- sodium bismuth tetrafluoride (NaBiF₄) [No. 166], (112̄0) facet, 8.2-Å-thick slab: DFT (PBE) calculated min. direct gap 4.347 eV
- lanthanum oxide iodide (LaOI) [No. 129], two-dimensional (2D) nanosheet, 2L: PBE+D3(BJ) calculated min. direct gap 3.284 eV [experiment: bulk LaOI (P4/nmm): band gap 4.82 eV (powder, diffuse reflectance)]
- hexagonal Na3Sb [P63/mmc]: DFT (PBEsol) calculated min. direct gap 0.437 eV [experiment: band gap 1.1 eV (α)]
- B₃Sb₂As [No. 44], (100) facet, 7.2-Å-thick slab: DFT (PBEsol) calculated min. direct gap 0.439 eV
- zinc-blende ZnS [No. 216], (110) facet, 5.8-Å-thick slab: HSE06@PBE calculated min. direct gap 3.528 eV [experiment: bulk ZnS (zincblende, F-43m): band gap 3.66 eV (300 K, direct)]
- In2ClBr [Amm2], sheet, 1 layer: HSE06@PBE calculated min. direct gap 3.114 eV
- zinc-blende BP [F-43m], (110) surface, 7.9 Å film: HSE06 hybrid DFT calculated min. direct gap 2.015 eV [experiment: BP (F-43m): smallest direct gap 4.25 eV (film, photo- and electroreflectance)]
- InGa2SbAs2 [P3m1], (11-20) surface, 4.3 Å film: HSE06 hybrid DFT calculated min. direct gap 2.172 eV
- vacancy-ordered double perovskite cesium hexachlorostannate(IV) [No. 225], (110) facet, 11.0-Å-thick slab: HSE06@PBE calculated min. direct gap 4.068 eV [experiment: bulk Cs2SnCl6 (Fm-3m): optical gap 4.89 eV (powder, diffuse reflectance)]
- Sn₂ZnO₃ [No. 11]: PBE+D3(BJ) calculated min. direct gap 0.867 eV
- baddeleyite-type TaNO: optB88-vdW calculated min. direct gap 2.156 eV [experiment: smallest direct gap 2.67 eV (powder, optical)]
- Cd2SnO4, (010) film, about 10 Å thick, with Zn for the outermost Cd: HSE06 hybrid DFT calculated min. direct gap 2.535 eV
- V2MoO8 [Cm]: B3LYP calculated min. direct gap 2.889 eV
- 1T-stannic sulfide: HSE06@PBE calculated min. direct gap 2.589 eV [experiment: smallest direct gap 2.88 eV (CdI2 type, single crystal, forbidden direct transitions, optical absorption)]
- monoclinic caustic soda, (010) facet, 10.1-Å-thick slab: HSE06 hybrid DFT calculated min. direct gap 4.112 eV
- orthorhombic lanthanum scandium oxide, (001) facet, 11.3-Å-thick slab: DFT (PBEsol) calculated min. direct gap 3.631 eV [experiment: bulk LaScO3 (Pnma): band gap 6.0 eV (onset of optical conductivity)]